With HSE06@PBE, we obtain for rock-salt RbF in Fm-3m a calculated Eg of 7.79 eV. In the lab, it shows a band gap of 10.3 eV (NaCl structure).

With DFT-PBE, we obtain for chalcopyrite zinc germanium phosphide in I-42d (remark: doubtful) an electron effective mass of 0.35 mₑ.

With DFT-PBEsol, we obtain for rutile germanium dioxide (at 1.5 GPa) a calculated Eg of 1.65 eV. As measured, GeO2 (rutile, P42/mnm) at ambient pressure has a band gap of 4.68 eV (10 K, optical absorption).

With HSE06@PBE, we obtain for NaP3 in R-3m a calculated Eg of 1.25 eV.

With DFT-PBEsol, we obtain for zinc-blende GaP in F-43m (at 0.5 GPa) a c44 of 67.12 GPa, a Poisson's ratio from the Hill-averaged bulk and shear moduli of 0.247, a longitudinal wave speed cL in a polycrystal of 6.136 km s⁻¹, a transverse elastic wave velocity in the polycrystal of 3.558 km s⁻¹ and a Debye temperature (elastic) of 433.1 K. In experiments on GaP (F-43m) at ambient pressure, the C44 is 70.5 GPa (single crystal, 298 K), the Poisson's ratio is 0.31 (single crystal), the longitudinal speed of sound is 6.32 km/s (298 K) and the transverse speed of sound is 3.75 km/s. In experiments on GaP (zincblende, F-43m) at ambient pressure, the Debye temperature is 445 K.

With RPBE, we obtain for nickel selenide in P63/mmc (on the lattice of NiS) (remark: doubtful) a Fermi velocity averaged over the Fermi surface of 4.395 10⁵ m/s.

With DFT-PBEsol, we obtain for LiTlGe in F-43m (remark: without LO-TO splitting) a top zone-centre optical mode of 221 cm^-1.

With DFT-PBEsol, we obtain for Al2InPAs2 in I-4m2 a calculated Eg of 1.17 eV.